First-principles data

With PET-OMat-S+D3(BJ) (machine-learned potential), we obtain for an ultrathin sheet of TeSe2 (R-3m) (N = 5 layers) a cleavage energy of 0.3 J/m2. With r2SCAN, we obtain for the (010) face of Mg2ZrIr3 (Cmmm) (film thickness 6.7 Å) (remark: doubtful) a density of states within about 0.2 eV of the Fermi level of 0.677 states/eV per atom. With r2SCAN+rVV10, we obtain for Fe_Mo (site 2 of 2) in Mo3Ru5 (P-6m2) (Fe doping level: 16.7%) a density of states within about 0.4 eV of the Fermi level of 0.925 states/eV per atom. Calculations on TiRuAgAl (I-4m2) with r2SCAN yield a formation energy of -0.3 eV/atom. Calculations on Fe2Si3 (P-3m1) with HISS yield a density of states within about 0.4 eV of the Fermi level of 0.412 states/eV per atom. Calculations on Zr_Y (3-fold site) in Y2PTe (R3m) (1 out of 14) with HSE06 yield a substitution energy of 1.0 eV. Calculations on a neutral Ge-on-Ir antisite in IrGeP (Pmn21) (24-atom cell, from the pure elements) with r2SCAN yield a formation energy of 3.9 eV. Calculations on Lu substituting for La in La2Ir4CuP3 (P-4m2) (1 in 6) with rev-vdW-DF2 yield a density of states within about 0.4 eV of the Fermi level of 0.419 states/eV per atom. Calculations on Cu2ZnGeSe4 (Fmm2) with r2SCAN yield a volume of 22 Å³/atom. Experimentally, Cu2ZnGeSe4 (I-42m) has a volume of 21.73 Å³/atom (diffraction). With PBEsol, we obtain for ScBi3Se6 (P2_1/m) (remark: without LO-TO splitting) a highest zone-center phonon of 215 cm-1. With vdW-DF2, we obtain for CrWMn2Rh12 (I4/mmm) (remark: doubtful: it includes the strain energy of another functional's geometry) a formation energy of -0.1 eV/atom. With sX-LDA, we obtain for the (100) face of sodium cyanamide (C2/m) (film thickness 7.1 Å) a calculated smallest direct gap of 2.929 eV. Calculations on Ir_Mn[0] in TiMnIrSn (F-43m) (cell size N_atoms = 32) with PBEsol+DMFT yield a largest lasting moment of a d shell in the paramagnet of 1.474 μB and a largest instantaneous moment of a d shell of 2.272 μB. Calculations on V_Na[0] in Na2Li2HfO4 (C2/m) (cell size N_atoms = 27) with vdW-DF-cx yield a net spin moment of the cell of 1 μB and a largest spin moment on one atom of 0.270 μB. With r2SCAN, we obtain for Al8C3N4 (R-3m) a density of states within about 0.4 eV of the Fermi level of 0.083 states/eV per atom. With PBEsol, we obtain for Sr6RhSb2 (P-62m) a bulk modulus of 33 GPa. Calculations on the (110) face of CoPt4 (I4/m) (film thickness 8.6 Å) with r2SCAN yield a magnetic moment of 0.7 μB/atom. With r2SCAN, we obtain for NbRuSi (P-62m) a volume of 15 Å³/atom. With TM, we obtain for Mo_Zr[0] in Zr2MoGe6 (C222) (cell size N_atoms = 36) a density of states within about 0.4 eV of the Fermi level of 0.350 states/eV per atom. Calculations on CrMoRu6 (P-6m2) with HSE06 yield a volume of 13 Å³/atom. With PET-MAD-S 1.6 (machine-learned potential), we obtain for VCd3Ga3 (R-3m) an elastic constant C44 of 27.44 GPa, a highest zone-centre vibration of the computed cell of 241.1 cm⁻¹, a Poisson's ratio (Hill average) of 0.299, a longitudinal speed of sound in a polycrystal of 4.152 km/s, a transverse speed of sound in a polycrystal of 2.225 km/s and an elastic Debye temperature of 277.6 K. Calculations on a neutral Al-on-Ga antisite (next to 1 Al and 1 Ga) in La3Ga3Al (P-1) (28-atom cell, from the pure elements) with r2SCAN yield a formation energy of 0.6 eV. Calculations on Pt_Al[0] (next to 6 Al, 1 Ni, 3 Pt and 4 Rh) in Rh2PtNiAl4 (R-3m) (vs. pure elements, 32 atoms/cell) with SevenNet-0 (machine-learned potential) yield a formation energy of 1.0 eV. Calculations on V_Zn[0] (site 1 of 3) in CaZn3F8 (Cm) (vs. pure elements, 36 atoms/cell) with LDA (remark: doubtful: it includes the strain energy of another functional's geometry) yield a formation energy of 8.0 eV.